DFT results

orthorhombic indium gallium aluminum phosphide (InGa2Al3P6) in Pmm2
functional: GFN1-xTB (tight binding)
atomic volume: 22.4 Å³/atom

XeF2 in I4/mmm, at 4 GPa
functional: DFT (LDA)
atomic volume: 16.2 Å³/atom

monoclinic Ni2CuZn intermetallic in C2/m
functional: DFT-HSE06
remark: doubtful
atomic volume: 12.1 Å³/atom

kotulskite (palladium monotelluride), +0.5% biaxial strain in the (0001) plane
functional: DFT-HSE06
atomic volume: 21.4 Å³/atom
lab value: unstrained PdTe (P63/mmc): volume = 21.17 Å³/atom (diffraction)

hexagonal barium copper silicide (BaCuSi) in P63/mmc
functional: AM05
atomic volume: 24.3 Å³/atom

WPd3 in I4/mmm
functional: DFT-PBEsol
atomic volume: 14.5 Å³/atom

tetragonal aluminum monotelluride in I4/mcm
functional: PET-OMat-S (machine-learned potential)
atomic volume: 28.6 Å³/atom

monoclinic Ta2V4AsP5 in Cm
functional: DFT-PBEsol
atomic volume: 14.1 Å³/atom

ilmenite-type MgGeO3 in R-3
functional: rigid-ion Morse (force field)
atomic volume: 9.9 Å³/atom
lab value: volume = 9.67 Å³/atom (diffraction)

TaRhNiLi in I-4m2
functional: DFT-r2SCAN
atomic volume: 13.4 Å³/atom

rhombohedral rubidium hexafluorobromate in R-3m, +1.5% biaxial strain in the (10-10) plane
functional: r²SCAN+D3(BJ)-ATM
atomic volume: 16.5 Å³/atom

trigonal tantalum tungsten tin sulfide (Ta2WSnS8) in P3m1
functional: DFT (LDA)
atomic volume: 18.4 Å³/atom

triclinic Cs2InBiIBr5 in P1
functional: PET-OMat-S (machine-learned potential)
atomic volume: 44.4 Å³/atom

NiAs-type nickel(II) telluride in P63/mmc
functional: DFT-PBEsol
atomic volume: 17.7 Å³/atom
lab value: volume = 18.45 Å³/atom (diffraction)

Be2SeTe in P-4m2
functional: DFT (LDA)
atomic volume: 18.9 Å³/atom

monoclinic lithium rhenium chloride (LiReCl6) in C2/m
functional: DFT (LDA)
atomic volume: 20.5 Å³/atom

K2PBr5 in I4mm
functional: r²SCAN+D3(BJ)
atomic volume: 32.6 Å³/atom

tetragonal lithium peroxide in P42/mnm
functional: DFT-r2SCAN
atomic volume: 9.5 Å³/atom
lab value: LiO (P63/mmc): volume = 8.47 Å³/atom (diffraction)

trigonal barium tin tungsten oxide (BaSnWO6) in P312
functional: r²SCAN+rVV10
atomic volume: 15.5 Å³/atom

rhombohedral tantalum vanadium germanide (Ta2V3Ge) in R-3m
functional: r²SCAN+SOC
atomic volume: 14.9 Å³/atom

tetragonal zinc indium gallium selenide (ZnInGaSe4) in I-4
functional: DFT-PBEsol
atomic volume: 24.9 Å³/atom

MnP-type iridium monosilicide
functional: DFT-PBEsol
atomic volume: 14.0 Å³/atom
lab value: volume = 13.99 Å³/atom (diffraction)

tetragonal SrRhZnAl2 intermetallic in I4mm
functional: r²SCAN-L
atomic volume: 20.0 Å³/atom

tetragonal CaY2Au3 intermetallic in P4/mmm
functional: PET-MAD-S 1.6 (machine-learned potential)
atomic volume: 23.5 Å³/atom